First-principles data

ZnAl2SnN4 [I-4] | PET-OMAD-S+D3(BJ) (machine-learned potential) (remark: without LO-TO splitting) | highest zone-center phonon frequency 719 cm-1
TiMoGeSi3 [C2] | PET-OMat-S (machine-learned potential) (remark: without LO-TO splitting) | highest zone-center phonon frequency 413 cm-1
CrB-type ZrAl | DFT-LDA (remark: without LO-TO splitting) | highest zone-center phonon frequency 396 cm-1
Ir2RhZn [Pmm2] | PET-OMat-S (machine-learned potential) (remark: without LO-TO splitting) | highest zone-center phonon frequency 209 cm-1
BaSrCdMoO6 [F-43m] | vdW-DF-C09 (remark: without LO-TO splitting) | highest zone-center phonon frequency 838 cm-1
WPt2Ni [I4/mmm], on the lattice of WRu2Ni | r2SCAN meta-GGA (remark: without LO-TO splitting) | highest zone-center phonon frequency 248 cm-1
AlInSbBi [Pmm2] | PET-MAD-S 1.6 (machine-learned potential) (remark: without LO-TO splitting) | highest zone-center phonon frequency 299 cm-1
Ga5AlP4As2 [P3m1] | GFN1-xTB (tight binding) (remark: without LO-TO splitting) | highest zone-center phonon frequency 385 cm-1
MgLaSn [P4/nmm] | DFT (PBEsol) (remark: without LO-TO splitting) | highest zone-center phonon frequency 239 cm-1
Ba2ScAlO5 [Imma] | MACE-MPA-0 (machine-learned potential) (remark: without LO-TO splitting) | highest zone-center phonon frequency 804 cm-1
ordered Ba0.5Ca0.5S [P63/mmc] | HISS (remark: without LO-TO splitting) | highest zone-center phonon frequency 320 cm-1
In2AlBAs4 [Amm2], biaxial ε∥ = +1.5%, (001) plane | N12 (remark: without LO-TO splitting) | highest zone-center phonon frequency 517 cm-1
Nb4Al3 [P6/mmm] | PET-MAD-S 1.6 (machine-learned potential) (remark: without LO-TO splitting) | highest zone-center phonon frequency 513 cm-1
ordered Ga0.5Al0.5As [P21/m] | PET-OMAD-S (machine-learned potential) (remark: without LO-TO splitting) | highest zone-center phonon frequency 345 cm-1
CsNaZnO2 [C2/c] | SevenNet-0 (machine-learned potential) (remark: without LO-TO splitting) | highest zone-center phonon frequency 471 cm-1
B2Al4N5As [P3m1] | r2SCAN meta-GGA (remark: without LO-TO splitting) | highest zone-center phonon frequency 1118 cm-1
YTlSnI6 [P312] | DFT (PBEsol) (remark: without LO-TO splitting) | highest zone-center phonon frequency 161 cm-1
ordered CdS0.2Se0.8 [R3m] | DFT-LDA (remark: without LO-TO splitting) | highest zone-center phonon frequency 283 cm-1
zircon-type LuPO4 | r2SCAN meta-GGA (remark: without LO-TO splitting) | highest zone-center phonon frequency 1068 cm-1; vs observed: highest zone-centre phonon 1069 cm⁻¹ (single crystal, polarized micro-Raman at room temperature)
ordered SrSe0.5Te0.5 [P4/mmm] | DFT (PBEsol) (remark: without LO-TO splitting) | highest zone-center phonon frequency 154 cm-1
SiC [P42/mnm] | r2SCAN meta-GGA (remark: without LO-TO splitting) | highest zone-center phonon frequency 927 cm-1; vs observed: SiC (3-layer polytype, F-43m): highest zone-centre phonon 795 cm⁻¹ (Raman)
Li5Ni [P-62m], with the lattice vectors of Li5Pd | HISS+SOC (remark: without LO-TO splitting) | highest zone-center phonon frequency 415 cm-1
ordered PbHf0.5Ti0.5O3 [Imm2], external pressure of 4 GPa | SevenNet-l3i5+D3(BJ) (machine-learned potential) (remark: without LO-TO splitting) | highest zone-center phonon frequency 802 cm-1
ordered Zn0.75Hg0.25S0.5Se0.5 [R3m] | SevenNet-0 (machine-learned potential) (remark: without LO-TO splitting) | highest zone-center phonon frequency 288 cm-1